Compound  Symmetry  System  Theory  Result  experiment
V<sub>4</sub>Fe<sub>3</sub>AgO<sub>12</sub> (vanadium iron silver oxide)  R-3, #148  -  PBE+U  net magnetic moment 0.75 μB/atom  -
delafossite CuRhO<sub>2</sub>  -  ε<sub>biax</sub> = -1.5% in the (0001) plane  GGA-PBEsol  energy relative to the unstrained cell 3.808 meV/atom; mean in-plane stress, positive in tension -3.275 GPa  -
GeSe (germanium monoselenide)  -  two-dimensional structure, uniaxial ε = +1.5% along the shortest lattice translation  LDA  energy relative to the unstrained cell 1.219 meV/atom; uniaxial stress, positive in tension 0.686 N/m  -
ordered GeS<sub>0.5</sub>Se<sub>0.5</sub>  -  two-dimensional structure  HSEsol  ionization energy 4.64 eV  -
InAlO3  Pm-3m  -  PW91  density of states within about 0.2 eV of the Fermi level 0.222 states/eV per atom  -
YSi (yttrium monosilicide)  Fm-3m, #225  -  SevenNet-0 (machine-learned potential)  energy relative to the Cmcm structure 436.1 meV/atom  -
YNbO<sub>4</sub> (yttrium orthoniobate)  P2<sub>1</sub>, #4  uniaxial strain ∥ [001]: +1.5%  r²SCAN  hole mass (harmonic mean over directions) 1.788 m_e  -
TaCrTe₄  Cmmm, no. 65  -  GGA-PBE  density of states within about 0.2 eV of the Fermi level 0.562 states/eV per atom; spin polarisation near the Fermi level 24.88 %; largest spin moment on one atom 2.465 μB  -
InScO<sub>3</sub> (indium scandium oxide)  C2/m, #12  -  LDA  volume 12.3 Å³/atom  -
Hf2TiVN4  Cmmm  -1% biaxial strain in the (001) plane  LDA  calculated band gap 0.00 eV  -
ordered Si<sub>0.5</sub>Sn<sub>0.5</sub>  Fm-3m, #225  -  LDA  density of states within about 0.2 eV of the Fermi level 0.536 states/eV per atom; mean Fermi velocity 12.88 10⁵ m/s; shear modulus (Hill average) 26.17 GPa; Young's modulus (Hill average) 70.18 GPa; Poisson's ratio (Hill average) 0.341; longitudinal speed of sound in a polycrystal 4.398 km/s  -
zinc-blende GaSb  F-43m  -  PW91  shear modulus (Hill average) 28.99 GPa; Young's modulus (Hill average) 71.87 GPa; elastic constant C11 73.79 GPa; elastic constant C12 32.11 GPa; elastic constant C44 36.16 GPa; Poisson's ratio (Hill average) 0.240  shear modulus = 34.2 GPa (isotropic average of measured elastic constants), Young's modulus = 88 GPa (zincblende, isotropic polycrystal average), C11 = 88.5 GPa (ZnS type, single crystal, adiabatic), C12 = 40.27 GPa (zinc blende, 300 K), C44 = 43.3 GPa (single crystal, 298 K, adiabatic), Poisson's ratio = 0.3 (sphalerite)
LiBiSe<sub>3</sub> (lithium bismuth selenide)  R-3c, #167  -  GGA-PBE  lowest optical phonon at the zone centre (negative if imaginary) -78.83 cm⁻¹  -
ordered Sc<sub>0.5</sub>In<sub>0.5</sub>N  Amm2, #38  -  GGA-PBEsol  calculated band gap 0.73 eV  -
Fe<sub>4</sub>Co<sub>8</sub>GaSi<sub>3</sub> (iron cobalt gallium silicide)  R-3m, #166  -  GGA-PBE  net magnetic moment 1.36 μB/atom  -
2H-WSSe  P6<sub>3</sub>mc, #186  ε<sub>biax</sub> = -2% in the (0001) plane  LDA  hole mass (harmonic mean over directions) 0.670 m_e  -
TaSbO<sub>5</sub>  I4mm, #107  10 GPa  GGA-PBE  calculated band gap 2.00 eV  -
ordered Hf<sub>0.125</sub>Zr<sub>0.75</sub>Ti<sub>0.125</sub>N  P2/m, #10  -  GGA-PBEsol  calculated band gap 0.00 eV  -
ZrSi<sub>2</sub>O<sub>6</sub>  C2, #5  +2% axial strain along [100] at fixed cross-section  RPBE  hole mass (harmonic mean over directions) 3.098 m_e; energy relative to the unstrained cell 1.796 meV/atom; uniaxial stress, positive in tension 1.790 GPa  -
ordered CdS<sub>0.4</sub>Se<sub>0.2</sub>Te<sub>0.4</sub>  I-4m2, #119  -  r2SCAN+D4  calculated band gap 0.83 eV  -
MoP (molybdenum monophosphide)  P6<sub>3</sub>/mmc, #194  10 GPa  PET-MAD-S 1.6 (machine-learned potential)  volume 13.7 Å³/atom  MoP (P-6m2) at ambient pressure: volume = 14.35 Å³/atom (diffraction)
VOS  Cmmm  at 8 GPa  GGA-PBE  net magnetic moment 0.32 μB/atom  -
Nb<sub>2</sub>TiVO<sub>8</sub> (niobium titanium vanadium oxide)  Cmm2, #35  -  PET-OMat-S (machine-learned potential)  volume 11.7 Å³/atom  -
Ga<sub>2</sub>NP  P3m1, #156  ε<sub>biax</sub> = -3% in the (0001) plane  WC  density of states at the Fermi level 0.113 states/eV per atom  -